{"compound": "HoCoZn2P3", "space_group": "Amm2", "method": "PBE", "energy of formation [eV/atom]": -0.56}
{"compound": "Pb2ZrTiO6 (PZT 50/50)", "space_group": "Imm2", "system": "[010]–[001] shear strain: +3%", "method": "HSEsol", "calculated band gap [eV]": 3.90}
{"compound": "TaHf2V2N5", "space_group": "R3m", "system": "at 4 GPa", "method": "PBE", "density of states within about 0.2 eV of the Fermi level [states/eV per atom]": 0.618}
{"compound": "In6ClBr5", "space_group": "C2/m", "method": "LDA", "remark": "doubtful: it includes the strain energy of another functional's geometry", "energy of formation [eV/atom]": -0.84}
{"compound": "WSSe", "space_group": "Cm", "method": "GW (G0W0 from PBE)", "calculated smallest direct gap [eV]": 1.814, "lab value": "WSSe (alloy, P63/mmc): optical gap 1.77 eV (1 layer, micro-photoluminescence peak)"}
{"compound": "Ag2YInTe4", "space_group": "I-4", "method": "LDA", "calculated smallest direct gap [eV]": 1.087}
{"compound": "Ga5P4As", "space_group": "R3m", "method": "GFN1-xTB (tight binding)", "shear modulus (Hill average) [GPa]": 37.33, "Young's modulus (Hill average) [GPa]": 94.33, "elastic constant C11 [GPa]": 122.3, "elastic constant C12 [GPa]": 42.69, "elastic constant C13 [GPa]": 34.40, "elastic constant C33 [GPa]": 130.6}
{"compound": "Cs2TlBiBr6", "space_group": "Fm-3m", "method": "PET-OMat-S (machine-learned potential)", "volume [Å³/atom]": 44.4}
{"compound": "PtMo3Te8", "space_group": "Pmm2", "method": "PBE", "calculated band gap [eV]": 0.00}
{"compound": "B5NP4", "space_group": "Cm", "method": "GFN1-xTB (tight binding)", "hole mass (harmonic mean over directions) [m_e]": 0.279, "shear modulus (Hill average) [GPa]": 141.9, "Young's modulus (Hill average) [GPa]": 338.3, "Poisson's ratio (Hill average)": 0.192, "Vickers hardness (empirical estimate) [GPa]": 21.43}
{"compound": "SrIn2P2", "space_group": "P63/mmc", "method": "HSE06@PBE", "calculated smallest direct gap [eV]": 1.010}
{"compound": "Cd2GeSiO6", "space_group": "R3", "method": "HSE06@PBE", "calculated smallest direct gap [eV]": 3.764}